crystal	space group	system	theory	remark	highest optical phonon frequency at Γ [1/cm]	experiment
NiCu₄	I4/m, No. 87	-	HSE06	without LO-TO splitting	230	-
CuPd2	I4/mmm	-	PET-OMAD-S (machine-learned potential)	without LO-TO splitting	228	-
InGa₂AsSb₂	P3m1, No. 156	-	HSE06	without LO-TO splitting	225	-
löllingite (FeAs₂)	-	-	PBEsol	without LO-TO splitting	342	-
Mg2CdN2	I4/mmm	-	PBEsol	without LO-TO splitting	612	-
MnCu₄In	F4̄3m, No. 216	[110] axis strained uniaxially by +2%	r2SCAN	without LO-TO splitting	326	-
Y₄AgZn	P4/mmm, No. 123	-	r2SCAN	without LO-TO splitting	142	-
YPdP	P63/mmc	on the lattice of LaPdP	HSE06	without LO-TO splitting	240	-
SrMgZnGa2	I-4m2	-	r2SCAN	without LO-TO splitting	247	-
RbAuSe₂O₈	P1̄, No. 2	-	PBEsol	without LO-TO splitting	943	-
Y₄AuZn	P4/mmm, No. 123	-	SevenNet-0 (machine-learned potential)	without LO-TO splitting	138	-
hexagonal WC	-	(112̄0)-plane biaxial strain: +3%	PET-MAD-S 1.6 (machine-learned potential)	without LO-TO splitting	568	-
BiCuO₄	Cmmm, No. 65	-	PBEsol	without LO-TO splitting	589	-
TaS₂	R3̄m, No. 166	-2.4% biaxial strain in (0001), no Poisson relaxation	rVV10	without LO-TO splitting	371	unstrained TaS2 (2H, P63/mmc): highest zone-centre phonon = 404 cm⁻¹ (single crystal, 300 K, Raman spectroscopy)
Sn2In2Te5	Cm	-	r2SCAN	without LO-TO splitting	143	-
La₂Ga₂O₂Se₃S	Pmc2₁, No. 26	-	r2SCAN	without LO-TO splitting	676	-
InLuZn	P6̄2m, No. 189	-	HSE06	without LO-TO splitting	188	-
Al2IClBr4	P1	-	rVV10	doubtful: it relaxed to a cell whose proportions differ from the given one's by over 8%; without LO-TO splitting	356	-
Ta2GaC MAX phase	P63/mmc	+2.4% biaxial strain in the (0001) plane, other dimensions held	r2SCAN	without LO-TO splitting	631	-
LuAl	Pm3̄m, No. 221	-	PBEsol	without LO-TO splitting	240	-
GeO₂	Pna2₁, No. 33	ε = +1% along [100], all other strain components zero	PBEsol	without LO-TO splitting	909	unstrained GeO2 (rutile-type, P42/mnm): highest zone-centre phonon = 873 cm⁻¹ (300 K, micro-Raman spectroscopy)
In₂SSe₂	R3̄m, No. 166	-	PET-OMAD-S+D3(BJ) (machine-learned potential)	without LO-TO splitting	227	-
Ti₃Ir₂Si₃	P6̄2m, No. 189	-	PET-OMAD-S (machine-learned potential)	without LO-TO splitting	439	-
AlP₃	R3̄m, No. 166	-	PBEsol	without LO-TO splitting	401	-